Simulation summary

According to r2SCAN+U, Rb2Ba2FeNb3O12 (space group R3m) has an incompressibility of 125 GPa.
At the r2SCAN+rVV10 level, the Sr6Ca2YO9 (2-1-16) surface (space group R-3) shows an E_surf of 0.62 J m⁻².
At the Boltzmann equation in PET-OMat, on a structure that the potential relaxed and DFT didn't level, Cu2V2O7 (space group C2/c) (temperature: 300) shows a mean lattice thermal conductivity κ_L at 300 K (BTE, machine learning potential) of 1.59 W/m·K, a lattice thermal conductivity along the most conductive direction at 300 K from the Boltzmann transport equation with a machine-learned potential of 2.10 W/m·K, a LTC in the most thermally resistive direction at 300 K from the phonon Boltzmann equation with MLIP force constants of 0.91 W/m·K, a ratio of largest to smallest principal lattice thermal conductivity at 300 K from the phonon Boltzmann equation with a machine-learnt potential of 2.31, an isotropic average of κ_l at 300 K in the absence of isotopic disorder (MLFF-based Boltzmann transport calculation) of 1.60 W/m·K and a MLIP-predicted mean relative line width of the phonon modes at 300 K from the Peierls-Boltzmann equation of 5.90 %.
According to DFT (PBEsol), InO (space group R-3m) has a net magnetization of 0.00 Bohr magnetons per atom.
At the DD-r2SCANH with spin-orbit coupling level, Na3BiSe3 (space group R3c) shows a calculated band gap E_g of 2.48 eV.
At the r2SCAN's bands fitted to HSE06's (with spin-orbit coupling) level, KNaAl2Sb8 (space group Pmn21) (temperature: 600, bands: hse06, carriers: electrons, doping: 19) shows an electronic band gap used (HSE06 hybrid functional, spin-orbit effects included) of 0.65 eV.
According to hybrid DFT (HSE06), La2TiNbO3N3 (space group P21) has a formation energy from the elements of -2.40 eV/atom.
According to time-dependent r2SCAN, Al3BS6 (space group Pmn21) has an energy of the dominant peak in the electron energy-loss spectrum from time-dependent DFT of 19.0 eV.
According to hybrid DFT (HSE06), La3Ga2AlCr2O12 (space group P1) has a calculated smallest direct gap of 4.50 eV and a calculated energy gap including spin-orbit interaction of 4.30 eV.
According to HSE06+D3, HfSeS (space group R3m) has a calculated smallest direct gap of 2.36 eV, a density ρ of 6.95 g/cm^3 and a decomposition energy (negative if stable) of 14 meV atom⁻¹.
At the DFT (PBEsol) level, TiV4C (space group I4/mmm) shows a net magnetization of 0.00 Bohr magnetons per atom.
At the r2SCAN+rVV10 level, TlAlO2 (space group R32) shows a V/N of 14.6 Å³/atom. Experiment gives TlAlO2 (R-3m) a volume of 14.90 Å³/atom (diffraction).